{"compound": "cubic BP", "experiment": "volume 11.68 Å³/atom (diffraction)", "method": "GGA-PBE", "volume [Å³/atom]": 11.8}
{"compound": "ordered Ta0.5Nb0.5C", "space_group": "P-3m1", "method": "r²SCAN", "volume [Å³/atom]": 11.8}
{"compound": "C1 Nb1 Ti1", "space_group": "P3m1", "method": "GGA-PBEsol", "volume [Å³/atom]": 13.2}
{"compound": "K2NiF4-type Ba2SnO4", "experiment": "volume 16.17 Å³/atom (diffraction)", "method": "PET-MAD-S 1.6 (machine-learned potential)", "volume [Å³/atom]": 16.4}